According to Stillinger-Weber (force field), ordered Hg0.25Cd0.75S0.25Se0.75 [Cm] has a θ_D from elastic constants of 241.8 K.
At the PBEsol level, SrGa2S4 [I422] shows a θ_D from elastic constants of 297.1 K.
According to PBEsol, La2PtGa3 [Imm2] has a θ_D from elastic constants of 223.6 K.
In the lab, Cu2SnS3 (phase not stated) shows a Debye temperature of 214 K. At the PBEsol level, Cu2SnS3 [Cmc2_1] shows a θ_D from elastic constants of 301.3 K.
According to PBEsol, LiRhS2 [P-3m1] has a θ_D from elastic constants of 393.6 K.
At the PBEsol level, BaSr8As6 [R-3] shows a θ_D from elastic constants of 204.3 K.
At the PBEsol level, Y2ZrO5 [Cmcm] shows a θ_D from elastic constants of 493.3 K.
At the HSE06 level, CdSnZn2Te4 [C2/m] shows a θ_D from elastic constants of 216.4 K.
According to PET-OMAD-S (machine-learned potential), Ru3WO8 [Immm] has a θ_D from elastic constants of 519.1 K.
At the PBEsol level, CdInPSe [R3m] shows a θ_D from elastic constants of 234.5 K.
According to PBEsol, Ba2CaB2Se6 [C2/m] has a θ_D from elastic constants of 190.2 K.
When MgTiO3 (R-3) is measured, the Debye temperature is 687 K (from elastic constants, from the density and sound velocities measured by Liebermann). According to PBEsol, lithium niobate-type MgTiO3 has a θ_D from elastic constants of 712.8 K.